We ran DFT-PBE on ordered V$_5$Ge$_{1.5}$Si$_{1.5}$ (P$\bar{6}$2m, #189) (remark: doubtful: it includes the strain energy of another functional's geometry) and found that its heat of formation is -0.4 eV/atom.
We ran DFT (r2SCAN) on Ti$_2$Mo$_2$Ge$_3$Si$_5$ (Amm2, #38) and found that its volume per atom is 14 Å³/atom.
When RuCo (Cm, #8) (-3% uniaxial strain along [001]) is calculated with DFT-PBEsol, the DOS within ~0.2 eV of E$_F$ is 1.278 states/eV per atom, the spin polarization P close to the Fermi level is 0.85 %, the highest spin moment of any atom is 0.566 μB, the strain-induced change in total energy is 17.45 meV atom⁻¹ and the uniaxial tensile stress (negative in compression) is -16.07 GPa.
We ran PBE+D3 on BaCaF$_2$I$_2$ (R3m, #160) and found that its volume per atom is 29 Å³/atom.
We ran PBE+D3(BJ) on TiSn3Se8 (P-3m1) (+1% uniaxial strain along [1-100]) and found that its strain-induced change in total energy is 0.704 meV atom⁻¹ and its uniaxial tensile stress (negative in compression) is 0.928 GPa.
When Sr$_3$RuMn$_2$O$_9$ (P6$_3$/mmc, #194) is calculated with PBE+U, the volume per atom is 12 Å³/atom.
When W2Ta3 (Fmmm) is calculated with r²SCAN+D3(BJ), the DOS within ~0.2 eV of E$_F$ is 0.843 states/eV per atom.
When CsCl-type TiAu is calculated with DFT-PBEsol, the DOS within ~0.2 eV of E$_F$ is 1.395 states/eV per atom, the avg. Fermi velocity v$_F$ is 2.713 10⁵ m/s, the spin polarization P close to the Fermi level is 24.54 % and the highest spin moment of any atom is 0.519 μB. When TiAu (Pmma) is measured, the ordered moment is 0.15 μB (for Ti, at 2 K, by neutron diffraction, on a polycrystal).